Computed values

crystal	symmetry	case	method	remark	result	lab value
Co2ZrSi6	P-3m1, no. 164	+2% biaxial strain parallel to (11-20), zero out-of-plane strain	TPSS	-	DOS near E_F (about ±0.2 eV) 0.307 states/eV per atom	-
Sr2LaTaO6	R-3, no. 148	-	SevenNet-l3i5 (machine-learned potential)	-	atomic volume 15.6 Å^3/atom	-
MoS2	-	sheet, ε_biax = +4.5% in plane	non-SCC DFTB+LJ (tight binding)	-	hole effective mass m_h* harmonically averaged over directions 0.555 m_0; strain energy 83.13 meV atom⁻¹; mean in-plane stress (σ_xx + σ_yy)/2 (negative in compression) 9.023 N/m	-
TiGeO4	P-4m2, no. 115	-	GGA-PBEsol	doubtful: it includes the strain energy of another functional's geometry	formation energy per atom -2.27 eV per atom	-
In5AlAs6	P-4m2	-	PET-MAD-S 1.6 (machine-learned potential)	-	arithmetic mean of the Voigt and Reuss shear moduli 26.57 GPa; Young's modulus E in the Hill approximation 69.12 GPa; stiffness matrix element C11 98.54 GPa; stiffness matrix element C12 27.54 GPa; stiffness matrix element C13 46.66 GPa; stiffness matrix element C33 80.85 GPa	-
NiO	R-3m, no. 166	ε_[11-20] = +2%, uniaxial	GGA-PBEsol	-	atomic volume 8.8 Å^3/atom	unstrained NiO (Fm-3m): volume = 9.08 Å³/atom (diffraction)
ordered Si0.3Ge0.7	Cm, no. 8	-	GGA-PBE	-	hole effective mass m_h* harmonically averaged over directions 0.075 m_0	-
ordered Hg0.25Zn0.75S0.75Se0.25	P3m1, no. 156	-	HSE06@PBE	-	calculated lowest direct bandgap 1.907 eV	-
ordered PbZr0.5Ti0.5O3	Imm2, no. 44	-	B3LYP	-	calculated lowest direct bandgap 4.555 eV	-
Co2Pd2Mn	R3m, no. 160	+2.4% biaxial strain parallel to (0001), zero out-of-plane strain	GGA-PBEsol	doubtful	magnetization M 1.54 μB per atom	-
TiMoN2	P63/mmc	-	GGA-PBEsol	-	formation energy per atom -1.14 eV per atom	-
ordered GaTe0.5Se0.5	P3m1, no. 156	-	PBEsol+D3	-	calculated lowest direct bandgap 0.286 eV	GaTe0.5Se0.5 (alloy, monoclinic, C2/m): band gap = 1.8 eV (nanostructure, photoluminescence)